First-principles data

DFT (PBEsol) run on Zr3VIn2C2 (P3m1) (remark: without LO-TO splitting) finished: ω_max(Γ) = 608 cm^-1
HISS run on C12H12N2Te2 (P-1), at 8 GPa finished: computed bandgap energy = 1.9 eV
r2SCAN meta-GGA run on BaSr3O3 (Imm2), biaxially strained by +1% in the (001) plane finished: m_h* (harmonic average over directions) = 0.588 mₑ, energy relative to the unstrained structure = 0.461 meV per atom, average in-plane stress (tensile positive) = 0.291 GPa
DFT (PBEsol) run on Ta4IrMg3 (Pmmm) (remark: doubtful: it relaxed to a cell whose proportions differ from the given one's by over 8%; without LO-TO splitting) finished: ω_max(Γ) = 343 cm^-1
DFT (PBEsol) run on SiGe7 (P-4m2), pressure: 6 GPa finished: computed bandgap energy = 0.3 eV
PET-OMat-S (machine-learned potential) run on SrGe5Te6 (C2/m) (remark: without LO-TO splitting) finished: ω_max(Γ) = 156 cm^-1
PET-OMat-S (machine-learned potential) run on Pb2SiGe2 (R3m) finished: enthalpy of formation = 0.3 eV/atom
PET-MAD-S 1.6 (machine-learned potential) run on In4Al3P2As5 (R3m) (remark: without LO-TO splitting) finished: ω_max(Γ) = 426 cm^-1
r2SCAN+D3(BJ) run on C46H44N6S2 (P-1) (remark: doubtful) finished: average electron effective mass = 2.73 mₑ
r2SCAN meta-GGA run on Ta2AgCo3Ni2 (Cmmm) finished: density = 12.54 g/cc, mean nearest-neighbor separation = 2.502 Å, lattice parameter a = 7.180 Å, lattice constant b = 7.394 Å, cell parameter along the c axis = 3.811 Å, mean Ag-site bond distance (CN = 12) = 2.663 Å
BLYP run on LaCo6As2 (P4/mmm) finished: net spin moment = 1.1 μB/atom
HSE06 hybrid DFT run on BaYAs (I4/mmm) finished: computed bandgap energy = 0.0 eV
r2SCAN meta-GGA run on TaV2Ge2 (P4/mbm), +1% axial strain in the [100] direction finished: atomic volume = 15 Å³/atom
MACE-MPA-0+D3(BJ) (machine-learned potential) run on AuCl3 (P2_1/c), biaxially strained by +1% in the (001) plane finished: atomic volume = 27 Å³/atom [lab value: unstrained AuCl3 (P21/c): volume = 26.81 Å³/atom (diffraction)]
GW (G₀W₀@HSE06) run on AgNCO (Pm) finished: computed smallest valence-to-conduction band gap at the same k-point = 3.712 eV, median ħω of optical transitions = 7.548 eV
SevenNet-0 (machine-learned potential) run on Mg2Cd3SeTe4 (I4mm) finished: atomic volume = 27 Å³/atom
Hartree-Fock run on AgAl3P2Se2 (P-4m2), keeping the AgAl3As2Se2 lattice finished: computed bandgap energy = 8.0 eV
r2SCAN meta-GGA run on Zr3MoCo2Cu2 (P4mm) finished: enthalpy of formation = 0.1 eV/atom
vdW-DF-C09 run on InSiTe3 (P-31m), biaxially strained by +0.5% in the (0001) plane finished: computed bandgap energy = 0.4 eV
r2SCAN meta-GGA run on Ag3Ga2InSeS5 (P1) finished: enthalpy of formation = -0.6 eV/atom
SevenNet-l3i5 (machine-learned potential) run on Hf6ZnBi2 (P-62m) finished: enthalpy of formation = -0.2 eV/atom
PET-MAD-S 1.6+D3(BJ) (machine-learned potential) run on Li3AuCl4 (R3m) (remark: without LO-TO splitting) finished: ω_max(Γ) = 447 cm^-1
HSE06 hybrid DFT run on TiGe (P4/mmm) finished: computed bandgap energy = 0.0 eV
rVV10 run on VSn4Te10 (P-3m1), -2% axial strain in the [11-20] direction finished: N(E) within ~0.4 eV of E_F = 0.769 states/eV per atom, DOS spin polarization near E_F = 20.84 %, highest spin moment of any atom = 1.950 Bohr magnetons, energy relative to the unstrained structure = -0.003 meV per atom, uniaxial stress (tension positive) = -0.176 GPa